Calculations on CuBiTe2 [R3m, rhombohedral] (at 4 GPa) with PBEsol yield an average DOS within approximately ±0.2 eV of the Fermi level of 0.531 states/eV per atom and a ⟨v_F⟩ of 6.679 10⁵ m/s.
With r²SCAN, we obtain for calcite-type GaBO3 (-2.4% biaxial strain in the (0001) plane) a m_e* of 0.62 m_0.
With PBEsol, we obtain for In3GaS6 [R3] an average volume per atom of 20.9 Å3/atom.
Calculations on Li3Fe3TeO8 [R-3m] (+0.8% uniaxial strain along [0001]) with r2SCAN+rVV10 yield a maximum local spin moment of 3.835 Bohr magnetons.
Calculations on NbRe5 [Cmmm, orthorhombic] with PET-OMAD-S (machine-learned potential) yield an average volume per atom of 15.1 Å3/atom.
Calculations on HfZrFeAl [F-43m, cubic] with PBE yield an average volume per atom of 17.0 Å3/atom.
With PET-OMAD-S+D3(BJ) (machine-learned potential), we obtain for rhombohedral BiAlO3 [R3c] (-2.25% biaxial strain in the (0001) plane, other dimensions held) an elastic strain energy of 16.42 meV/atom and a direction-averaged in-plane stress σ_ip (positive for tension) of -11.38 GPa.
With PBE, we obtain for pyrophanite (MnTiO3) [R-3] a hole effective mass (harmonic mean over directions) of 2.608 m_0 and a maximum local spin moment of 4.211 Bohr magnetons. In experiments on it, the ordered moment is 4.55 μB (powder, for Mn, 4.2 K, neutron diffraction).
Calculations on a 2D sheet of ordered GeS0.5Se0.5 (+1% biaxial strain in its plane) with SevenNet-l3i5 (machine-learned potential) yield an elastic strain energy of 0.971 meV/atom and an average in-plane stress σ_2D (+ tensile, − compressive) of 0.364 N/m.
With PBE, we obtain for Ni4MnCu3 [I4/mmm, tetragonal] a magnetic moment of 0.59 μ_B/atom.
With PBE, we obtain for In2B2N3As [Cm] a minimum distance from As to its nearest neighbors of 2.146 Å and a d_max from As to its first coordination shell of 2.149 Å.
With PBEsol, we obtain for Re3Co3Pt2 [P-6m2] (+0.75% shear strain between [11-20] and [0001]) an average DOS within approximately ±0.2 eV of the Fermi level of 0.972 states/eV per atom, a spin polarisation near the Fermi level of -22.75 %, a maximum local spin moment of 0.845 Bohr magnetons, an elastic strain energy of 0.299 meV/atom and a τ of 0.958 GPa.
With PBE, we obtain for ZrNbCN [P4/mmm, tetragonal] (P4/mmm order with 33% unlike pairs) a computed band-gap energy of 0.00 eV.
Calculations on TaNbCo6 [P4/mmm] (-0.8% biaxial strain in the (001) plane) with PBEsol yield a relative change in the (001) interplanar spacing of 0.749 %.
Calculations on BePbSSe [P3m1, trigonal] with GW (G₀W₀@LDA) yield a computed band-gap energy of 0.88 eV.
Calculations on CsCl-type HgMn [Pm-3m, cubic] with PBEsol yield an average DOS within approximately ±0.4 eV of the Fermi level of 0.590 states/eV per atom and a maximum local spin moment of 3.674 Bohr magnetons. Experiment gives it an ordered moment of 3.7 μB (powder, for Mn, neutron diffraction).